Calculated properties

* AgCuCdGeSe3S (P1, #1): hybrid DFT (HSE06) calculated E_gap 0.98 eV
* GaAl4N5 (R3m, #160), at 8 GPa: DFT (r2SCAN) calculated E_gap 3.44 eV
* MgZnO2 (P4/nmm), -1% biaxial strain in the (001) plane: TASK calculated E_gap 3.62 eV; vs experiment: Mg0.5Zn0.5O (alloy): band gap 4.5 eV (film)
* ScRhPdCd (F-43m, #216), using the ScRhNiCd cell parameters: DFT (PBEsol) calculated E_gap 0.00 eV
* TiTaZnC (R3m, #160): hybrid DFT (HSE06) calculated E_gap 0.00 eV
* TaGe2 (I4/mcm): sX-LDA calculated E_gap 0.00 eV; vs experiment: TaGe2 (C40, P6222): band gap 0 eV (a metal, no gap)
* CaOs2As2 (I4/mmm, #139): hybrid DFT (HSE06) calculated E_gap 0.00 eV
* SiTeS (Ima2, #46): HSE06+D3 calculated E_gap 2.11 eV
* Sc2InAlN4 (P4mm), +1.5% biaxial strain in the (001) plane: DFT (r2SCAN) calculated E_gap 0.70 eV
* B7P2Bi3Sb2 (R3m, #160): GAM calculated E_gap 0.18 eV
* Rb2VI3F (Immm), on the lattice of K2VI3F: hybrid DFT (HSE06) calculated E_gap 2.80 eV
* Ag2SeI4 (I4/m, #87): DFT (r2SCAN) calculated E_gap 1.69 eV
* cubic cadmium sulfide (F-43m, #216), uniaxial [110] strain of -1%: EV93 calculated E_gap 1.79 eV; vs experiment: unstrained CdS (F-43m): band gap 2.5 eV
* BeCdSn2Sb3As (Cm, #8): DFT (PBEsol) calculated E_gap 0.00 eV
* NaMoAl2F6 (Fm-3m, #225): evGW0@r2SCAN calculated E_gap 3.03 eV
* TaNb6Pd (I4/mmm, #139): DFT (r2SCAN) calculated E_gap 0.00 eV
* Sr4HfGe3O12 (P-1, #2): HLE17 calculated E_gap 2.43 eV
* LiSO3F (lithium fluorosulfonate) (C2/m, #12), -0.75% equibiaxial strain in (001): DFT (LDA) calculated E_gap 5.99 eV
* Ba2SrCaO4 (P2/m), +1.8% shear strain between [100] and [010]: DD-r2SCANH calculated E_gap 4.85 eV
* CaMgAsCl (R-3m, #166), at 6 GPa: PBEsol+D3(BJ) calculated E_gap 1.80 eV
* Y2ZnAlC (P4/mmm, #123): DFT (PBEsol) calculated E_gap 0.00 eV
* Cd2SnSiAs4 (I-42m), +1.2% uniaxial strain along [100]: DFT (PBEsol) calculated E_gap 0.00 eV
* HfCuGaAl (Pmmm, #47): hybrid DFT (HSE06) calculated E_gap 0.00 eV
* KCaClBr2 (Cmcm, #63): WC calculated E_gap 4.55 eV
* InAl2NP2 (Imm2), at 4 GPa: MN15 calculated E_gap 3.33 eV
* KBr (Cmcm): hybrid DFT (HSE06) calculated E_gap 5.30 eV; vs experiment: KBr (rock salt, Fm-3m): band gap 7.4 eV (mostly low-temperature values)
* In2Te3 (indium(III) telluride) (I41md, #109): DFT (LDA) calculated E_gap 1.08 eV; vs experiment: In2Te3 (α, F-43m): band gap 1.2 eV (0 K)
* YScIn2N4 (R-3m, #166), uniaxial [0001] strain of +0.8%: hybrid DFT (HSE06) calculated E_gap 3.06 eV
* Sr2Sn (Fm-3m, #225), at 4 GPa: AK13 calculated E_gap 1.28 eV
* K2HgPbO4 (P2/m, #10): GW (G₀W₀@r2SCAN) calculated E_gap 1.22 eV
* PtSeTe (P-3m1, #164), uniaxial [1-100] strain of -2.25%: r2SCAN+D3(BJ) calculated E_gap 0.00 eV
* periclase (magnesium oxide), uniaxial strain ∥ [001]: +2%, transverse dimensions constant: hybrid DFT (HSE06) calculated E_gap 6.34 eV; vs experiment: unstrained MgO (rock-salt, Fm-3m): band gap 7.8 eV (approximate)